Calculated properties

PBEsol gives MnFe$_2$Al$_3$ in Cmmm (at a pressure of 2 GPa) a magnetic moment of 0.52 μB/atom.

LDA gives FeCo2Rh in I-4m2 (on the lattice of FeIr2Rh) a magnetic moment of 1.70 μB/atom.

r2SCAN predicts that RuCo4 in I4/m has a magnetic moment of 1.69 μB/atom.

r2SCAN gives VAu$_2$ in Cmcm (-3% [100] uniaxial strain) a magnetic moment of 0.00 μB/atom.

HSE06 gives Nb3Ru4Ni in I4/mmm a magnetic moment of 0.13 μB/atom.

LDA predicts that A15 V3Ga in Pm-3n (spins ferromagnetic) (remark: doubtful) has a magnetic moment of 0.00 μB/atom.

AM05 gives bilayer strontium ruthenate in I4/mmm (-2.4% (001) biaxial strain) a magnetic moment of 0.00 μB/atom.

BEEF-vdW gives PtNi in R-3m (AFM, alternating (11-20) planes) a magnetic moment of 0.00 μB/atom. As measured, PtNi (disordered, Fm-3m) has a saturation moment per atom of 0.25 μB (disordered, vibrating sample magnetometer).

LDA predicts that CoCu$_3$ in Pm-3m (spin-parallel state) has a magnetic moment of 0.29 μB/atom.

PBEsol gives Ba$_3$FeSn$_2$O$_9$ in P-3m1 (+0.8% [11-20] uniaxial strain) a magnetic moment of 0.27 μB/atom.

HSE06 gives LaCoNb2O7Br in P4/mmm (-1.5% biaxial strain in the (001) plane) a magnetic moment of 0.25 μB/atom.

r2SCAN gives SnMn$_2$SeS$_2$ in C2/m (same cell size and shape as SnPt$_2$SeS$_2$) a magnetic moment of 1.49 μB/atom.

r2SCAN+D3(BJ) predicts that VSn4Te10 in P-3m1 (-3% uniaxial strain along [11-20], other dimensions held) (remark: doubtful: it relaxed to a cell whose proportions differ from the given one's by over 8%) has a magnetic moment of 0.10 μB/atom.

MGGAC predicts that Ti$_4$IrCo in P4/mmm (remark: doubtful) has a magnetic moment of 0.09 μB/atom.

PBEsol predicts that VW$_3$O$_8$ in Immm has a magnetic moment of 0.06 μB/atom.

PBEsol gives CaCrRh$_2$ in P4/mmm (at a pressure of 3 GPa) a magnetic moment of 0.51 μB/atom.

LDA predicts that PdNiF6 in R-3 (spins 90° spiral) has a magnetic moment of 0.00 μB/atom. When PdNiF6 (LiSbF6 type, R-3) is measured, the saturation moment per atom is 0.177 μB (4.2 K, magnetization vs 1/H).

r2SCAN gives CoNi in P4/nmm a magnetic moment of 1.27 μB/atom. Experimentally, Co0.5Ni0.5 (alloy, Fm-3m) has a saturation moment per atom of 1.14 μB.

r2SCAN gives Eu6Pt2Au in P-31m a magnetic moment of 4.74 μB/atom.

MS0 predicts that MnCr$_2$TiSe$_6$ in R3 has a magnetic moment of 0.10 μB/atom.

PBEsol gives PtRhNi in P3m1 a magnetic moment of 0.53 μB/atom.

PBEsol predicts that SmScSi in I4/mmm has a magnetic moment of 2.02 μB/atom.

r2SCAN gives ErPdBi in F-43m a magnetic moment of 0.97 μB/atom.

BEEF-vdW gives CrMo$_4$Ni in P3m1 a magnetic moment of 0.11 μB/atom.

LDA gives MgTiFe$_4$ in F-43m (under uniaxial strain of +1% in the [111] direction, other dimensions fixed) a magnetic moment of 0.80 μB/atom.

r2SCAN gives Mn$_3$Co$_4$ in I4mm a magnetic moment of 2.60 μB/atom.

PBEsol gives Ti3RuCoCu in I4/mmm (+0.75% biaxial strain in the (001) plane) a magnetic moment of 0.10 μB/atom.

rev-vdW-DF2+SOC predicts that Ca$_2$MnI$_6$ in P-31m (at a pressure of 2 GPa) has a magnetic moment of 0.56 μB/atom.

LDA (VWN) predicts that CoBiO$_3$ in Pm-3m has a magnetic moment of 0.26 μB/atom.

PBEsol gives CeSi in Pnma (-0.8% uniaxial strain along [010]) a magnetic moment of 0.25 μB/atom. Experimentally, unstrained CeSi (orthorhombic FeB-type, Pnma) has a saturation moment per atom of 0.875 μB (single crystal).

PBEsol gives Fe$_4$SnC$_2$Se in P-6m2 (same cell size and shape as V$_4$SnC$_2$Se) a magnetic moment of 0.59 μB/atom.

r2SCAN gives Zr2CrMnCo2 in Cmcm (remark: doubtful: it relaxed to a cell whose proportions differ from the given one's by over 8%) a magnetic moment of 1.11 μB/atom.